Simulation summary

Calculations on Pt2Mo3Nb3 (space group R32, rhombohedral) with DFT (PBEsol) yield a formation energy from the elements of -0.29 eV atom⁻¹.
Calculations on CuAu (space group P6/mmm) with DFT (PBEsol) yield a formation energy from the elements of 0.13 eV atom⁻¹. In experiments on CuAu (P4/mmm), the formation enthalpy is -18 kJ/mol, or -0.091 eV/atom.
Calculations on InRhRuHf (space group F-43m, cubic) with SG4 yield a formation energy from the elements of -0.66 eV atom⁻¹.
With r²SCAN+rVV10, we obtain for InZn2AgO4 (space group I-42m, tetragonal) a formation energy from the elements of -1.31 eV atom⁻¹.
Calculations on InPt5 (space group P-62m, hexagonal) with DFT (PBEsol) yield a formation energy from the elements of -0.19 eV atom⁻¹.
With DFT (PBEsol), we obtain for Be2Hg5Te7 (space group R3m) a formation energy from the elements of -0.13 eV atom⁻¹.
With hybrid DFT (HSE06), we obtain for Sn8Cu2AuAg (space group I4/mmm, tetragonal) a formation energy from the elements of 0.05 eV atom⁻¹.
Calculations on CuCoLa2C (space group P4/mmm, tetragonal) with optB88-vdW (remark: doubtful: it includes the strain energy of another functional's geometry) yield a formation energy from the elements of -0.29 eV atom⁻¹.
With PET-MAD-S 1.6 (machine-learned potential), we obtain for LiNaRb2Se2 (space group P-4m2, tetragonal) a formation energy from the elements of -1.34 eV atom⁻¹.
With hybrid DFT (HSE06), we obtain for TaLi3S3Te (space group R3m, rhombohedral) (remark: doubtful: it includes the strain energy of another functional's geometry) a formation energy from the elements of -1.18 eV atom⁻¹.
With DFT (PBEsol), we obtain for B6NP5 (space group P3m1, trigonal) a formation energy from the elements of -0.34 eV atom⁻¹.
Calculations on KGeH3 (space group R3m) with DFT (LDA) yield a formation energy from the elements of -0.26 eV atom⁻¹.
With hybrid DFT (HSE06), we obtain for Sr2Mg4Bi3Sb (space group Amm2) a formation energy from the elements of -0.68 eV atom⁻¹.
Calculations on Li4AgNI2 (space group Immm) with rev-vdW-DF2 yield a formation energy from the elements of -0.86 eV atom⁻¹.
Calculations on Hg2As3P (space group Pc, monoclinic) with DFT (r2SCAN) yield a formation energy from the elements of 0.04 eV atom⁻¹.
Calculations on Ga2AlPO7 (space group Cm, monoclinic) with r²SCAN+D3(BJ) (remark: doubtful: it includes the strain energy of another functional's geometry) yield a formation energy from the elements of -2.52 eV atom⁻¹.
Calculations on ZrTaO4F (space group P2221) with SevenNet-l3i5 (machine-learned potential) yield a formation energy from the elements of -3.12 eV atom⁻¹.
With DFT (r2SCAN), we obtain for W2GeSi3 (space group P4mm, tetragonal) a formation energy from the elements of -0.19 eV atom⁻¹.
With mBEEF, we obtain for mercury(II) sulfide (space group P4_2/mnm, tetragonal) a formation energy from the elements of -0.14 eV atom⁻¹. Experiment gives HgS (phase not stated) a formation enthalpy of -13.9 kcal/mol (298 K).
With PET-OMAD-S (machine-learned potential), we obtain for Sc2GaN3 (space group Immm) a formation energy from the elements of -1.41 eV atom⁻¹.
With DFT (PBEsol), we obtain for Ag4ZnCuAl2 (space group Cmmm) a formation energy from the elements of -0.08 eV atom⁻¹.
With r²SCAN+D3(BJ)-ATM, we obtain for Zn3AuCa (space group I4mm, tetragonal) a formation energy from the elements of -0.40 eV atom⁻¹.
Calculations on HgCd3Se2STe (space group Cm, monoclinic) with PET-MAD-S 1.6 (machine-learned potential) yield a formation energy from the elements of -0.60 eV atom⁻¹.
Calculations on CaPt2BP (space group I4mm) with r²SCAN+rVV10 yield a formation energy from the elements of -0.70 eV atom⁻¹.
Calculations on Ga4Ba2Te5Se3 (space group Pm, monoclinic) with DFT (PBEsol) yield a formation energy from the elements of -0.87 eV atom⁻¹.
With MACE-MPA-0 (machine-learned potential), we obtain for CaKCsBrI3 (space group Imm2, orthorhombic) a formation energy from the elements of -1.79 eV atom⁻¹.
Calculations on V2HfSSe5 (space group P3m1, trigonal) with HSE06+D3(BJ) (remark: doubtful: it includes the strain energy of another functional's geometry) yield a formation energy from the elements of -1.08 eV atom⁻¹.
With mBEEF, we obtain for Sn2OF2 (space group C2/m, monoclinic) (remark: doubtful: it includes the strain energy of another functional's geometry) a formation energy from the elements of -1.97 eV atom⁻¹.
With vdW-DF3-opt1, we obtain for Ga2AgMo (space group P4/mmm, tetragonal) a formation energy from the elements of 0.02 eV atom⁻¹.
Calculations on HgAu2SiS2Se2 (space group C2, monoclinic) with PET-OMAD-S+D3(BJ) (machine-learned potential) yield a formation energy from the elements of -0.19 eV atom⁻¹.
With DFT (PBEsol), we obtain for ZrTaSi (space group P4/nmm) a formation energy from the elements of -0.76 eV atom⁻¹.
Calculations on NbHfF6 (space group Fm-3m, cubic) with DFT (PBEsol) (remark: doubtful: a missing or small moment may come from starting with too little spin, or none) yield a formation energy from the elements of -2.91 eV atom⁻¹.